## Be2Au (Fd-3m, #227), using the Be2Cu cell parameters
HISS+SOC results
calculated band gap: 0.00 eV

## Cr5Pt (Cmmm)
r²SCAN+SOC results
remark: doubtful
calculated band gap: 0.00 eV

## zinc-blende magnesium selenide (F-43m, #216)
DD-RSH-CAM results
calculated band gap: 4.28 eV
measured: band gap = 4.05 eV (zinc blende, 300 K)

## TiAl (Pm-3m), on the lattice of FeAl
HSEsol results
calculated band gap: 0.00 eV
measured: unstrained TiAl (phase not stated): band gap = 0 eV (metallic, no gap)

## tetragonal magnesium fluoride, +4.5% [001]/[110] shear strain
GLLB-SC results
calculated band gap: 12.65 eV
measured: unstrained MgF2 (P42/mnm): optical gap = 11.8 eV (single crystal)

## ordered In0.75Al0.25As0.5Sb0.5 (Pmm2, #25), +1% uniaxial strain parallel to [010]
r²SCAN0 results
calculated band gap: 1.40 eV

## ordered InP0.2As0.8 (I-4, #82)
PBE0 results
calculated band gap: 1.10 eV

## K2InGaH4 (Amm2)
r²SCAN+D4 results
calculated band gap: 1.35 eV

## Ti4Al (I4/m, #87), using the Zr4Al cell parameters
DFT-HSE06 results
calculated band gap: 0.00 eV

## Mg2ZnO3 (I4/mmm, #139), at 16 GPa
HSE03 results
calculated band gap: 4.53 eV

## Li3HfZr2Se6 (P-31m, #162)
AM05+SOC results
calculated band gap: 0.00 eV

## tantalum tetratelluride (P4/mcc, #124), +0.8% uniaxial strain parallel to [001]
DFT-HSE06 results
calculated band gap: 0.00 eV
measured: unstrained TaTe4 (P4/mcc): band gap = 0 eV (metallic, no gap)

## ordered Mg0.4Cd0.2Zn0.4Se (Imm2, #44)
DFT-HSE06 results
calculated band gap: 2.51 eV

## GeI2 (R-3m)
DFT-HSE06 results
calculated band gap: 2.59 eV
measured: GeI2 (P-3m1): band gap = 2.59 eV (optical measurement)

## NaAg3TiSe4 (P-43m, #215)
HISS results
calculated band gap: 2.50 eV

## MgO (R-3m)
DFT-r2SCAN results
calculated band gap: 4.99 eV
measured: MgO (phase not stated): band gap = 7.8 eV (bulk value, approximate)

## AuMgCuZn (F-43m, #216), using the AuAgCuZn cell parameters
HSEsol results
calculated band gap: 0.00 eV

## Nb2SnS2Se4 (P3m1)
rVV10 results
calculated band gap: 0.00 eV

## Ag2ZnSiSe2S2 (C2, #5)
DSH results
calculated band gap: 2.81 eV

## La2Ag2SiGa (P3m1, #156)
DFT-HSE06 results
calculated band gap: 0.00 eV

## CuSbSe (Pmn21)
r²SCAN+rVV10 results
calculated band gap: 0.00 eV

## Ge5Si3 (Pm)
vdW-DF2 results
calculated band gap: 0.29 eV

## BaYCuSe3 (Cmcm), -3% biaxial strain in the (001) plane, other dimensions held
DFT-HSE06 results
calculated band gap: 1.62 eV

## ordered Ta0.5Nb0.5Pt (C2/m, #12), (001) plane strained biaxially by +2.4%
r²SCAN+SOC results
calculated band gap: 0.00 eV